Simulation summary

YTaO4 (space group P-4m2)
functional: SevenNet-0 (machine-learned potential)
volume: 11.6 Å³/atom
experimental value: YTaO4 (P2/c): volume = 12.21 Å³/atom (diffraction)

Sr3FeTeO7 (space group No. 107)
functional: CHGNet 0.3.0 (machine-learned potential)
volume: 14.6 Å³/atom

CdSbBiS (space group No. 129), under 3 GPa
functional: PET-OMAD-S (machine-learned potential)
volume: 23.5 Å³/atom

In3GaAs4 (space group Cm)
functional: PET-OMAD-S (machine-learned potential)
volume: 26.8 Å³/atom

Ba2FeCrF9 (space group P21)
functional: PBE+U
volume: 15.8 Å³/atom

Mg2Cd2Zn3S7 (space group No. 160)
functional: SevenNet-0+D3(BJ) (machine-learned potential)
volume: 21.8 Å³/atom

AsScSe2Te (space group No. 160)
functional: PBE+D3(BJ)
volume: 24.0 Å³/atom

HfNbSn2O8 (space group P-4m2)
functional: GGA-PBE
volume: 11.6 Å³/atom

CdZn4SSe4 (space group No. 44)
functional: SevenNet-l3i5+D3(BJ) (machine-learned potential)
volume: 23.2 Å³/atom

MnFeCo2Ni4 (space group No. 25)
functional: PET-OMat-S (machine-learned potential)
volume: 11.1 Å³/atom

InCu2GaO4 (space group No. 164)
functional: MACE-MPA-0 (machine-learned potential)
volume: 12.9 Å³/atom

Nb2CN (space group No. 26), under 4.5 GPa
functional: r²SCAN
volume: 13.3 Å³/atom